{"compound": "Hf2ZrTiS8", "space_group": "P2/m", "system": "-1% biaxial strain in the (001) plane", "method": "PBE", "calculated E_gap [eV]": 0.34}
{"compound": "Cd4TeS3", "space_group": "P-43m", "system": "+1.6% [111] uniaxial strain", "method": "HSE06", "calculated E_gap [eV]": 1.39}
{"compound": "GaAl3O6", "space_group": "R3", "system": "+2% [11-20] uniaxial strain", "method": "optB88-vdW", "calculated E_gap [eV]": 4.70, "observed": "GaAl3O6 (alloy, R-3c): band gap 7.88 eV (film, XPS energy-loss onset)"}
{"compound": "CaPbZrTiO6", "space_group": "Amm2", "method": "HSE06", "calculated E_gap [eV]": 4.00}
{"compound": "SrMn2As2", "space_group": "P-3m1", "system": "(0001) biaxial strain, ε = +1.6%", "method": "PBE", "calculated E_gap [eV]": 0.00}
{"compound": "KNaSeO4", "space_group": "P-3m1", "method": "PBEsol", "calculated E_gap [eV]": 3.67}
{"compound": "PbSiBiSb", "space_group": "R3m", "method": "rev-vdW-DF2", "calculated E_gap [eV]": 0.00}
{"compound": "AlSb", "space_group": "F-43m", "method": "optB86b-vdW", "calculated E_gap [eV]": 1.24, "observed": "band gap 1.63 eV (300 K)"}
{"compound": "copper(I) selenide (Cu2Se)", "space_group": "R-3m", "method": "GW (G0W0@PBE)", "calculated E_gap [eV]": 0.33, "observed": "Cu2Se (fluorite, Fm-3m): band gap 1.2 eV (300 K, direct, uncertain)"}
{"compound": "MoSeTe", "space_group": "P-6m2", "system": "+1.5% [1-100] uniaxial strain", "method": "GW (G0W0@PBE)", "calculated E_gap [eV]": 0.88}
{"compound": "Mg2PBr", "space_group": "R3m", "system": "(11-20) biaxial strain, ε = -1%", "method": "GLLB-SC", "calculated E_gap [eV]": 2.00}
{"compound": "Ba3AlPO7", "space_group": "P6_3mc", "method": "r²SCAN", "calculated E_gap [eV]": 3.81}
{"compound": "Hf3Ti2N5", "space_group": "C2/m", "system": "+1.5% biaxial strain in the (100) plane", "method": "PBE", "calculated E_gap [eV]": 0.00}
{"compound": "WMoO6", "space_group": "P2_1", "system": "+1.5% [010] uniaxial strain", "method": "PBE0@PBE", "calculated E_gap [eV]": 3.60}
{"compound": "Li2TaNbO6", "space_group": "R-3", "system": "+1% [1-100] uniaxial strain", "method": "HSE06@PBE", "calculated E_gap [eV]": 4.80}
{"compound": "PtSSe", "system": "two-dimensional crystal", "method": "HSE06@PBE", "calculated E_gap [eV]": 2.27}